First-principles data

At the HSE06 level, orthorhombic La6Cd3In (Pmm2, orthorhombic) (on the lattice of La6Tl3In) (remark: doubtful: it relaxed to a cell whose proportions differ from the given one's by over 8%) shows a DOS near E_F (about ±0.2 eV) of 0.935 states/eV per atom.

According to MS-PBEl, orthorhombic NbMoAl (Imma, orthorhombic) has a DOS near E_F (about ±0.2 eV) of 0.695 states/eV per atom.

According to r2SCAN, monoclinic Ca2FeCo3Si2P2 (C2, monoclinic) has a DOS near E_F (about ±0.2 eV) of 0.415 states/eV per atom.

At the r2SCAN+SOC level, tetragonal ScCo2Ag (P4/mmm, tetragonal) shows a DOS near E_F (about ±0.2 eV) of 0.533 states/eV per atom, a highest spin magnetic moment among all atomic sites of 1.308 μB and a magnitude of the largest atomic orbital magnetic moment of 0.076 μB.

At the r2SCAN+rVV10 level, trigonal CoNiW2Sb4 (P-3m1, trigonal) shows a DOS near E_F (about ±0.2 eV) of 0.433 states/eV per atom.

According to WC, tetragonal ZrMo2N (P4/nmm, tetragonal) has a DOS near E_F (about ±0.2 eV) of 0.541 states/eV per atom.

At the rSCAN level, merenskyite (palladium ditelluride) (+1% uniaxial strain along [11-20]) shows a DOS near E_F (about ±0.2 eV) of 0.462 states/eV per atom and a mean Fermi velocity ⟨v_F⟩ of 6.481 10⁵ m/s.

According to optB86b-vdW, Pd3Cu5 (Cmmm) (remark: doubtful) has a DOS near E_F (about ±0.2 eV) of 0.433 states/eV per atom.

According to HISS+SOC, trigonal V2Fe (P-3m1, trigonal) has a DOS near E_F (about ±0.2 eV) of 0.212 states/eV per atom.

According to optB86b-vdW, cubic IrRhCuGa (F-43m, cubic) has a DOS near E_F (about ±0.2 eV) of 0.990 states/eV per atom and a mean Fermi velocity ⟨v_F⟩ of 3.599 10⁵ m/s.

Measurements on Al (Fm-3m) find a plasma energy of 14.9 eV and a product of resistivity and mean free path of 7.6 10⁻¹⁶ Ω m² (single crystal, by Fuchs' model, residual resistivity against thickness). At the BEEF-vdW level, face-centered cubic aluminum shows a DOS near E_F (about ±0.2 eV) of 0.384 states/eV per atom, a mean Fermi velocity ⟨v_F⟩ of 14.80 10⁵ m/s, an orientationally averaged unscreened plasma frequency of 12.34 eV and a product of resistivity and electron mean free path, averaged over directions of 5.071 10⁻¹⁶ Ω m².

At the r2SCAN+SOC level, Ti2ZnN MAX phase shows a DOS near E_F (about ±0.2 eV) of 0.491 states/eV per atom.

According to LDA, hexagonal WV4C5 (P-6m2, hexagonal) has a DOS near E_F (about ±0.2 eV) of 0.919 states/eV per atom.

At the HSE06 level, orthorhombic LaAg3In2 (Cmmm, orthorhombic) shows a DOS near E_F (about ±0.2 eV) of 0.393 states/eV per atom.

According to r2SCAN, orthorhombic La3PS2 (Immm, orthorhombic) has a DOS near E_F (about ±0.2 eV) of 0.425 states/eV per atom, a modulus of rigidity (Hill average) of 45.91 GPa, an E_Hill of 115.8 GPa, a Poisson's ratio (Hill) of 0.262, a v_L (polycrystal) of 5.141 km/s and a polycrystalline shear wave velocity of 2.921 km/s.

At the LDA level, D023 Pd3In (+1% uniaxial strain along [001]) shows a DOS near E_F (about ±0.2 eV) of 0.429 states/eV per atom.